compound & space group & system & experimental value & method & cell volume per atom [Å^3/atom] \\
\hline
AuAg & P6̄m2 & - & - & LDA & 16.5 \\
Ti2NiCN2 & P3m1 & - & - & optB88-vdW & 10.2 \\
Ti₂N₂O & Cmc2₁ & -1% strain applied along the [001] axis & - & SevenNet-0 (machine-learned potential) & 16.4 \\
wurtzite ZnSe & P6₃mc & - & volume 22.39 Å³/atom (diffraction) & Stillinger-Weber (force field) & 22.8 \\
Sr₄ScNbSe₈ & C2/m & at p = 4 GPa & - & PET-OMAD-S (machine-learned potential) & 26.1 \\
Ti2CN & P4/mmm & -1.6% uniaxial strain along [100] & - & PBEsol & 9.5 \\
MgCu₂SnTe₄ & I4̄ & -1% strain applied along the [001] axis & - & MACE-MPA-0+D3(BJ) (machine-learned potential) & 29.4 \\
GaP & R3̄m & - & GaP (F-43m): volume 20.24 Å³/atom (diffraction) & PBEsol & 20.2 \\
Sr2HfTiO6 & Fm-3m & +2.4% biaxial strain in the (001) plane & - & PBE & 13.7 \\
body-centered cubic Au & - & - & Au (Fm-3m): volume 16.96 Å³/atom (diffraction) & PBEsol & 17.0 \\
ordered Sn₀.₂₅Si₀.₇₅ & P4̄m2 & - & - & PET-OMat-S (machine-learned potential) & 23.8 \\
SrNi₂Ge₂ & I4/mmm & - & - & LDA & 16.7 \\
Cu5NiSn2 & Amm2 & - & - & LDA & 13.1 \\
FePd & C2/m & - & - & PET-OMat-S (machine-learned potential) & 13.9 \\
ZrSnSe₄ & P2/m & - & - & PBE+D3(BJ) & 25.2 \\
Cd₄ZnSeS₄ & Cm & +1.2% strain applied along the [010] axis & - & SevenNet-l3i5 (machine-learned potential) & 25.6 \\